DFT results

According to SevenNet-0 (machine-learned potential), HfMoGe [Pnma] has a V/N of 17 Å³/atom.
According to r2SCAN meta-GGA, a neutral Zr vacancy (site 1 of 2) in Zr3N2 [Immm] (35-atom cell) has a mean outward relaxation of the nearest neighbours around the defect of 0.073 angstrom and a maximum host-atom displacement Δr<sub>max</sub> of 0.075 angstrom.
At the DFT (PBEsol) level, HfZr<sub>2</sub>Ag [P4/mmm, #123] shows a bulk modulus K of 112 GPa.
At the r2SCAN meta-GGA level, PdTl<sub>2</sub>Br<sub>2</sub>Cl<sub>4</sub> [I4/mmm, #139] shows a CBM effective mass of 0.53 m_e.
According to r2SCAN meta-GGA, I replacing Br in NaBrF<sub>2</sub> [P6<sub>3</sub>/mmc, #194] (1/8 substitution) has a lattice constant a of 3.769 angstrom, a lattice parameter c of 11.83 angstrom, an average distance from the dopant site to its 2 nearest neighbors of 2.125 angstrom and a relative variation of the volume per atom of 1.901 %.
According to HSE06 hybrid DFT, O substituting for N (site 7 of 7) in Hf4Ti3N7 [R3m] (4.76% O) has a density of electronic states g(E) within roughly 0.4 eV on either side of the Fermi level of 0.288 states/eV per atom.
At the DFT-LDA level, SiGeS4 [P21] shows a formation energy per atom of -0.6 eV per atom.
According to DFT-LDA, a (110) film of V4WRu (about 8 Å thick, with Rh for the outermost Ru) (remark: doubtful) has an electron work function of 4.5 eV.
At the r2SCAN meta-GGA level, Ta replacing Ti in TiNb<sub>2</sub> [I4/mmm, #139] (1/9 substitution) shows a lattice constant a of 3.305 angstrom, a lattice parameter c of 9.739 angstrom, an average distance from the dopant site to its 14 nearest neighbors of 3.042 angstrom and a relative variation of the volume per atom of 0.190 %.
According to r2SCAN meta-GGA, N replacing C (site 1 of 8) in NbSi<sub>3</sub>C<sub>4</sub> [Pm, #6] (1/16 substitution) has a density of electronic states g(E) within roughly 0.4 eV on either side of the Fermi level of 0.214 states/eV per atom.
According to BEEF-vdW, Ge substituting for Ga in Sc4RuCu2Ga [R-3m] (1 in 4) has a density of electronic states g(E) within roughly 0.4 eV on either side of the Fermi level of 0.643 states/eV per atom.
At the HSE06 hybrid DFT level, Y<sub>8</sub>CP<sub>3</sub>S<sub>4</sub> [R-3m, #166] shows a density of electronic states g(E) within roughly 0.4 eV on either side of the Fermi level of 0.237 states/eV per atom.
At the r2SCAN meta-GGA level, Fe<sub>3</sub>GaSi<sub>2</sub> [P6/mmm, #191] shows a lattice constant a of 4.898 angstrom and a lattice parameter c of 3.876 angstrom.
At the r2SCAN meta-GGA level, the (11-20) surface of Ag6Cu [R-3] (7.5 Å film) (remark: doubtful) shows a density of electronic states g(E) within roughly 0.2 eV on either side of the Fermi level of 0.253 states/eV per atom.
At the PET-OMat-S (machine-learned potential) level, the (10-10) facet of Zr<sub>2</sub>Co<sub>3</sub>Al [P6<sub>3</sub>/mmc, #194] (d<sub>slab</sub> = 4.4 Å) shows a surface energy per unit area of 2.1 J/m2.
According to HSE06+D3(BJ), a neutral Sn vacancy (site 1 of 2) in TaTi<sub>2</sub>Sn<sub>2</sub>Se<sub>10</sub> [P3m1, #156] (simulation box of 45 atoms) has a density of electronic states g(E) within roughly 0.4 eV on either side of the Fermi level of 0.312 states/eV per atom.
At the r2SCAN meta-GGA level, a neutral Al vacancy (site 4 of 6) in Ga<sub>4</sub>Al<sub>6</sub>P<sub>5</sub>Sb<sub>5</sub> [P1, #1] (40-site supercell, all Δμ = 0 relative to the elemental phases) (remark: doubtful) shows a formation energy E<sub>f</sub> of 2.6 eV.
According to HSE06 hybrid DFT, NbPtGe [P-6m2, #187] has a calculated bandgap energy of 0.0 eV. Experimentally, NbPtGe (Pnma) has a band gap of 0 eV (metallic, no gap).
According to HISS, the (010) facet of Ti<sub>2</sub>HgBr<sub>4</sub> [C2/m, #12] (d<sub>slab</sub> = 8.6 Å) (remark: doubtful: it includes the strain energy of another functional's geometry) has a surface energy per unit area of 0.1 J/m2.
According to DFT (PBEsol), the (110) facet of SnGe<sub>3</sub> [Pmm2, #25] (3.5 Å thick hydrogen-passivated film) has an ionization potential (IP) of 5.8 eV.
At the DFT (PBEsol) level, the (10-10) facet of In<sub>5</sub>Sn [R32, #155] (d<sub>slab</sub> = 8.2 Å) (remark: doubtful) shows a density of electronic states g(E) within roughly 0.2 eV on either side of the Fermi level of 0.483 states/eV per atom.
According to r2SCAN-L, Pt replacing Si in thortveitite-type yttrium pyrosilicate (1/6 substitution) (remark: doubtful: it includes the strain energy of another functional's geometry) has a substitution energy of 10.2 eV.
According to HSE06 hybrid DFT, the (100) facet of MnFe<sub>2</sub>Pt [I4/mmm, #139] (d<sub>slab</sub> = 7.2 Å) (remark: not the ground state) has a density of electronic states g(E) within roughly 0.2 eV on either side of the Fermi level of 0.317 states/eV per atom, a spin polarisation of the electronic states near the Fermi level of -31.28 % and a largest on-site spin moment of 4.302 μB.
According to B1WC, MgCdPbHgSe4 [I-4] (remark: doubtful: it includes the strain energy of another functional's geometry) has an excess enthalpy over a mechanical mixture of I-42m MgCd<sub>2</sub>HgSe<sub>4</sub> and I-42m MgPb<sub>2</sub>HgSe<sub>4</sub> of 3.429 meV atom⁻¹.
At the r2SCAN+D3(BJ) level, a neutral Te vacancy (site 2 of 7) in HgZn7SeTe7 [Pm] (32-atom cell) shows a calculated maximum bandgap in the neighbourhood of the Fermi energy of 1.085 eV and a calculated energy separation between the highest filled and lowest empty states of 1.085 eV.
According to PET-OMat-S (machine-learned potential), Au replacing Ni (next to 4 Ni, 4 Pd and 4 Pt) in FePtPd<sub>2</sub>Ni<sub>4</sub> [Pmmm, #47] (1/16 substitution) has a substitution energy of 0.3 eV.
According to EAM (force field), W<sub>5</sub>Al [C2/m, #12] has a V/N of 16 Å³/atom.
According to MACE-MPA-0 (machine-learned potential), Li replacing Ag (next to 10 Ag and 2 Al) in Ag<sub>2</sub>Al [P2/m, #10] (1/16 substitution) has a substitution energy of -0.6 eV.
At the r2SCAN meta-GGA level, Hf2WSi2 [P4/mbm] shows an elastic tensor component C<sub>33</sub> of 277.6 GPa, an elastic tensor component C<sub>44</sub> of 153.0 GPa, a Poisson's ratio (Voigt–Reuss–Hill average) of 0.231, a longitudinal acoustic velocity (polycrystalline average) of 5.466 km s⁻¹, a polycrystalline transverse sound velocity of 3.235 km s⁻¹ and a Debye temperature (elastic) of 419.0 K.
According to r2SCAN meta-GGA, a thin film exposing the (100) face of HgTlCl (film thickness ~9 Å, plane indexed on the ordered lattice, I replacing the outermost Cl atoms) has an E<sub>vac</sub> − E<sub>CBM</sub> of 3.8 eV.
At the DFT (PBEsol) level, the (001) surface of Pt6Cu5Sb [Immm] (11.9 Å film) shows an electron work function of 5.2 eV.
At the DFT-LDA level, C replacing P (site 4 of 6) in Ga<sub>5</sub>Al<sub>3</sub>P<sub>6</sub>As<sub>2</sub> [Cm, #8] (1/12 substitution) shows a calculated maximum bandgap in the neighbourhood of the Fermi energy of 1.226 eV and a calculated energy separation between the highest filled and lowest empty states of 0.000 eV.